First-principles data

## TiO (P63/mmc)
DFT (PBEsol) results
V/N: 9 A^3/atom
expt.: TiO (Fm-3m): volume = 9.11 Å³/atom (diffraction)